Computed values

compound & space group & method & result & experiment \\
\hline
Rb$_{2}$Cu$_{3}$NpF$_{12}$ & C2, monoclinic & r2SCAN+U+rVV10 & EFG tensor eigenvalue V$_{zz}$ for Rb -1.42 ×10²¹ V/m²; EFG asymmetry parameter η at the Rb site 0.08; magnitude of the Rb quadrupole coupling constant 4.60 MHz; frequency of the uppermost Rb NQR line 2.30 MHz & - \\
La$_{4}$Sn$_{5}$Si$_{2}$ & P2/m, monoclinic & r²SCAN & density of states at the Fermi energy including spin-orbit interaction 0.37 per eV per atom & - \\
Y$_{3}$Os$_{8}$B$_{6}$ & Fmmm, orthorhombic & r²SCAN & computed band-gap energy 0.00 eV & band gap 0 eV (a metal, no gap) \\
Pd$_{4}$Ag & R-3m, rhombohedral & r²SCAN & mean atomic volume 15.4 Å³ per atom & - \\
CdAs$_{2}$ & P4$_{1}$2$_{1}$2, tetragonal & r2SCAN+rVV10 & As–As nearest-neighbor distance 2.40 Å; Cd–As nearest-neighbor distance 2.62 Å & - \\
C4H6N4O4 & P-1 & r2SCAN+rVV10 & electron effective mass for density of states calculations 4.0 mₑ; effective density of states at the conduction band edge at 300 K 2e+20 cm^-3; energy separation between the two lowest conduction bands 0.20 eV; effective hole mass 2.9 mₑ; valence band DOS mass 3.8 mₑ; valence band effective density of states N$_{v}$ at 300 K 1.9e+20 cm^-3 & - \\
Na$_{3}$La$_{5}$Cl$_{18}$ & P-6, hexagonal & r2SCAN+rVV10 shifted to the HSE06 gap & static index of refraction (electronic only) 1.84; optical permittivity ε$_{opt}$ 3.38; refractive index at 589 nm 1.87; zero-frequency electronic birefringence Δn(0) 0.024; birefringence (λ = 589 nm) 0.026; V$_{d}$ 41 & - \\
Si$_{2}$HI & P2$_{1}$, monoclinic & r2SCAN+rVV10 & valence band DOS mass 0.91 mₑ; valence band effective density of states N$_{v}$ at 300 K 2.2e+19 cm^-3; valence-band separation E$_{v1}$ − E$_{v2}$ 0.40 eV & - \\
trigonal PbLiCsF6 & P312, No. 149 & r²SCAN & electron mass m* in the basal (ab) plane 1.2 mₑ; electron mass parallel to the c-axis 1.7 mₑ & - \\
Ca3Mg5Si8O24 & P1 & r2SCAN+SOC & energy separation of the spin-split valence bands 1 meV; SOC-induced conduction-band spin splitting 0.00 meV & - \\
LiTiCoSn & F-43m & r2SCAN+SOC & energy separation of the spin-split valence bands 0.00 meV; SOC-induced conduction-band spin splitting 5 meV; coefficient α of the linear-in-k spin splitting in the conduction band 0.07 eV Å & - \\
CrHfTe$_{4}$ & P2/m, monoclinic & r2SCAN+rVV10 & Cr 3d projected DOS at the Fermi level (states/eV per Cr atom) 0.27; Hf 5d projected DOS at the Fermi level (states/eV per Hf atom) 0.18; Te 5s projected DOS at the Fermi level (states/eV per Te atom) 0.007; Te 5p projected DOS at the Fermi level (states/eV per Te atom) 0.40 & - \\
Cu(NH3)2Cl2 & Cmcm & r2SCAN+rVV10 & electron effective mass for density of states calculations 3.9 mₑ; effective density of states at the conduction band edge at 300 K 1.9e+20 cm^-3; ΔE to next CB (same spin) 0.05 eV; effective hole mass 1.9 mₑ; valence band DOS mass 9.4 mₑ; valence band effective density of states N$_{v}$ at 300 K 7.2e+20 cm^-3 & - \\
trigonal CrZnTlF6 & P312, No. 149 & r2SCAN+U & opposite-spin valence band edge below the VBM 0.68 eV; spin splitting between the conduction band edges 0.93 eV & - \\
Na$_{2}$PtRh$_{2}$Se$_{6}$ & C2/m, monoclinic & r²SCAN & E$_{form}$ -0.73 eV per atom & - \\
Ca$_{2}$MoF$_{8}$ & C2/m, monoclinic & r2SCAN+U & mean Mo spin moment together with the spin it induces in its surroundings 2 μ_B & - \\